{"compound": "AlCr₂ZrC₂", "space_group": "P6₃/mmc, hexagonal", "method": "PET-OMat-S (machine-learned potential)", "cell volume per atom [Å³/atom]": 12}
{"compound": "NaAlTe2", "space_group": "I-42d", "method": "DFT-r2SCAN", "remark": "without LO-TO splitting", "highest phonon wavenumber at q = 0 (without LO–TO splitting) [cm^-1]": 331}
{"compound": "beta-quartz silica", "experiment": "SiO2 (P42/mnm): optical gap 8.75 eV (single crystal, 290 K, optical absorption threshold)", "method": "r2SCANh", "calculated direct band gap [eV]": 7.311}
{"compound": "Al₄CuCo₃", "space_group": "P4/mmm, tetragonal", "system": "+1.2% [100] uniaxial strain", "method": "DFT-r2SCAN", "c lattice constant [angstrom]": 11.63, "mass density [g/cm³]": 6.186, "avg. NN distance rNN [angstrom]": 2.462, "shortest center-to-vertex distance in the Cu coordination polyhedron [angstrom]": 2.553, "largest Cu–ligand distance in the first coordination shell [angstrom]": 2.980, "average lateral strain [%]": -0.353}
{"compound": "C₂₆H₁₀F₄S₄", "space_group": "P2₁/c, monoclinic", "system": "under 2 GPa", "method": "rVV10", "min. optical phonon freq. at Γ (imag. as negative) [cm^-1]": 26.04}
{"compound": "C₁₀H₄N₄S₄", "space_group": "P2₁/c, monoclinic", "method": "PET-MAD-S 1.6+D3(BJ) (machine-learned potential)", "min. optical phonon freq. at Γ (imag. as negative) [cm^-1]": 35.40}
{"compound": "Nb₃Ta₄", "space_group": "P6/mmm, hexagonal", "system": "cell parameters taken from Ta₄V₃", "method": "DFT-r2SCAN", "elastic constant C33 [GPa]": 504.1, "elastic constant C44 [GPa]": 56.51, "polycrystalline Poisson's ratio ν (Hill average)": 0.373, "speed of sound (longitudinal, polycrystalline) [km s⁻¹]": 5.314, "polycrystalline transverse sound velocity [km s⁻¹]": 2.389, "θD^el [K]": 317.2}
{"compound": "PdRu6", "space_group": "R-3m", "method": "SG4", "heat of formation [eV/atom]": 0.1}
{"compound": "C₁₈H₁₂N₂S₂", "space_group": "P1̄, triclinic", "method": "BEEF-vdW", "cell volume per atom [Å³/atom]": 12}
{"compound": "molybdenum trioxide-II", "space_group": "P2₁/m, monoclinic", "system": "-3% [100] uniaxial strain", "experiment": "MoO3 (orthorhombic alpha-MoO3, Pnma): smallest direct gap 3.2 eV (nanostructure, diffuse reflectance spectroscopy)", "method": "rev-vdW-DF2", "calculated direct band gap [eV]": 1.998}
{"compound": "aluminum phosphate", "space_group": "P6₂22, hexagonal", "experiment": "AlPO4 (P3221): volume 12.88 Å³/atom (298 K, diffraction)", "method": "DFT-r2SCAN", "cell volume per atom [Å³/atom]": 14}
{"compound": "PbCd3SeTe3", "space_group": "Pmm2", "system": "+0.5% biaxial strain in the (001) plane", "method": "WC", "remark": "doubtful", "directional harmonic mean hole mass ⟨1/mh*⟩⁻¹ [m0]": 0.843}
{"compound": "Mg6InAl", "space_group": "P4/mmm", "method": "DFT-HSE06", "N(E) within ~0.2 eV of EF [states/eV per atom]": 0.356}
{"compound": "Ni₂Te", "space_group": "Cmcm, orthorhombic", "method": "r2SCAN+rVV10", "calculated Eg [eV]": 0.0}
{"compound": "silver gallium sulfide", "space_group": "R3̄m, rhombohedral", "experiment": "AgGaS2 (I-42d): formation enthalpy -302.8 kJ/mol (298 K, EMF)", "method": "DFT-PBEsol", "heat of formation [eV/atom]": -0.4}
{"compound": "C14 Os₂Y", "system": "(0001) biaxial strain, ε∥ = +3.6%, ε⊥ = 0", "method": "DFT-r2SCAN", "N(E) within ~0.4 eV of EF [states/eV per atom]": 0.991, "strain-induced change in total energy [meV per atom]": 66.28, "avg. in-plane stress (+ = tension) [GPa]": 14.89}